| Crystal | Symmetry | System | Functional | Volume [Å³/atom] | observed |
|---|---|---|---|---|---|
| Mg$_2$CdPb | Pmm2 | -1% biaxial strain in the (100) plane | MACE-MPA-0 (machine-learned potential) | 24.2 | - |
| LaCrTeO$_6$ | P$\bar{3}$1c | - | MACE-MPA-0 (machine-learned potential) | 13.7 | - |
| VB | Fm$\bar{3}$m | -0.75% uniaxial strain along [110] | PET-OMat-S (machine-learned potential) | 9.8 | unstrained VB (Cmcm): volume = 9.16 Å³/atom (295 K, diffraction) |
| GeSi$_2$O$_6$ | C222 | -1% biaxial strain in the (001) plane | PET-OMat-S (machine-learned potential) | 14.8 | - |
| SiSn | Pmm2 | - | DFT-r2SCAN | 26.9 | - |
| Si$_3$Sb$_4$ | Fd$\bar{3}$m | - | DFT-PBE | 26.8 | - |
| PbTiO$_4$ | Cmmm | +1.2% biaxial strain in the (001) plane | DFT (LDA) | 12.1 | - |
| SnGe | P63/mmc | at 6 GPa | MS2 | 21.5 | - |
| zinc-blende SnC | - | - | PET-OMAD-S+D3(BJ) (machine-learned potential) | 15.6 | - |
| PdAu$_7$ | Fm$\bar{3}$m | - | DFT-r2SCAN | 17.2 | - |
| CaF2-type NiSi$_2$ | - | - | DFT-PBE | 13.5 | volume = 13.17 Å³/atom (diffraction) |
| CuPSe$_2$ | R3m | - | SevenNet-0 (machine-learned potential) | 22.8 | - |
| HfPtS4 | P2/m | +2% biaxial strain in the (100) plane | optB86b-vdW | 20.8 | - |
| La$_2$Si$_2$O$_7$ | Fd$\bar{3}$m | -2.4% uniaxial strain along [001] | DFT-PBE | 11.5 | unstrained La2Si2O7 (P-1): volume = 13.17 Å³/atom (diffraction) |
| Pb$_8$Se$_7$Te | C2/m | - | DFT-r2SCAN | 30.1 | - |
| Pt$_5$Ni$_3$Ge$_2$Si$_6$ | Pm | +2.25% uniaxial strain along [100] | DFT-PBE | 14.8 | - |